orthorhombic W2B3 (Imm2, no. 44) | SevenNet-0 (machine-learned potential) | incompressibility: 275 GPa
tetragonal CaNi2Al (P4/mmm, no. 123) | TM (remark: doubtful) | average electron speed at the Fermi level: 3.917 10⁵ m/s
sphalerite-type CdSe | Stillinger-Weber (force field) | incompressibility: 54 GPa [experiment: CdSe (wurtzite, P63mc): bulk modulus 53 GPa]
tetragonal Fe2PtNi3 (P4/mmm, no. 123), -2.4% biaxial strain in (001), no Poisson relaxation | r²SCAN | density of states within about 0.2 eV of the Fermi energy: 0.844 states/eV per atom | spin polarization near the Fermi level: -59.59 % | highest spin moment of any atom: 2.868 Bohr magnetons
C6N4 (P21/c) | PBEsol+D3(BJ) | me*: 1.50 m₀
monoclinic MoVS3Se (Pm, no. 6) | r2SCAN+rVV10 | volumetric mass density: 4.922 g/cm³ | mean nearest-neighbour distance: 2.381 Å | unit-cell parameter a: 5.815 Å | unit-cell edge length b: 3.205 Å | c-axis length: 5.830 Å | angle between the a and c axes of the conventional cell: 90.14 degrees
tetragonal Fe3Rh2 (P4/mmm, no. 123) | MACE-MPA-0 (machine-learned potential) (remark: without LO-TO splitting) | highest-frequency Γ mode without LO–TO splitting: 248 cm-1
tetragonal Ca6SnSiO2 (P4/mmm, no. 123), (110) biaxial strain, ε = +2.4% | PBEsol | total energy per atom referenced to zero strain: 9.376 meV atom⁻¹ | average in-plane stress (tensile positive): 2.951 GPa